- ordered GaAs₀.₅Sb₀.₅ (R-3m, #166): r2SCAN-L electronic density of states near the Fermi level (within about 0.4 eV) 0.456 states/eV per atom
- Heusler TiCo2Sn (Fm-3m): DFT-PBEsol electronic density of states near the Fermi level (within about 0.4 eV) 0.551 states/eV per atom, degree of spin polarisation around E_F 0.49 %, maximum site-projected spin moment 1.031 Bohr magnetons [observed: ordered moment = 1.03 μB (for Co, Moment per Co)]
- Ti2Ir2SiGe (P-6m2): r2SCAN+SOC electronic density of states near the Fermi level (within about 0.4 eV) 0.623 states/eV per atom
- IrGe (P6₃/mmc, #194): WC electronic density of states near the Fermi level (within about 0.4 eV) 0.363 states/eV per atom
- Hf3Zr3Pt4Ni2 (P-1), 2 + 2 superlattice: DFT-PBEsol electronic density of states near the Fermi level (within about 0.4 eV) 0.724 states/eV per atom
- InB₂ (P6/mmm, #191): DFT-PBEsol electronic density of states near the Fermi level (within about 0.4 eV) 0.266 states/eV per atom, isotropic shear modulus μ (Hill approximation) 60.93 GPa, aggregate Young's modulus Y (VRH) 157.2 GPa, C11 349.0 GPa, C12 85.03 GPa, C13 76.26 GPa
- Y6AsPTe4 (P2/m), 1 + 1 superlattice: revTPSS electronic density of states near the Fermi level (within about 0.4 eV) 0.484 states/eV per atom
- Cu3FeSe2S2 (Cmm2), 1 + 1 superlattice: DFT-PBEsol electronic density of states near the Fermi level (within about 0.4 eV) 0.463 states/eV per atom, degree of spin polarisation around E_F 59.71 %, maximum site-projected spin moment 2.506 Bohr magnetons, MCA energy (positive for easy-axis anisotropy) 0.102 meV/atom, magnetocrystalline anisotropy constant K (K > 0 for an easy axis) 0.855 MJ/m³, orbital magnetic moment of the most magnetic element 0.063 Bohr magnetons
- WCo (Pmma, #51): DFT (LDA) electronic density of states near the Fermi level (within about 0.4 eV) 0.923 states/eV per atom
- SrZn2Bi2 (I4/mmm): SG4 electronic density of states near the Fermi level (within about 0.4 eV) 0.327 states/eV per atom
- V3Al (Pm-3n): DFT (r2SCAN) electronic density of states near the Fermi level (within about 0.4 eV) 1.424 states/eV per atom
- Ni6MnBi (Fm-3m), 1 + 1 superlattice: DFT (LDA) electronic density of states near the Fermi level (within about 0.4 eV) 0.960 states/eV per atom, degree of spin polarisation around E_F 16.48 %, maximum site-projected spin moment 3.175 Bohr magnetons
- V3Cr3Sn2 (R32), 1 + 1 superlattice: rVV10 electronic density of states near the Fermi level (within about 0.4 eV) 0.754 states/eV per atom
- ordered ZnIn₀.₅Ga₀.₅PO (Pm, #6), (1+1) SL: BEEF-vdW electronic density of states near the Fermi level (within about 0.4 eV) 0.100 states/eV per atom
- NiPtAuZn (P4/mmm, #123), (2+2) SL: DFT (r2SCAN) electronic density of states near the Fermi level (within about 0.4 eV) 0.603 states/eV per atom, degree of spin polarisation around E_F -40.55 %, maximum site-projected spin moment 0.824 Bohr magnetons
- TlInSn₂Bi₂ (Pm, #6), (2+2) SL: DFT (LDA) electronic density of states near the Fermi level (within about 0.4 eV) 0.502 states/eV per atom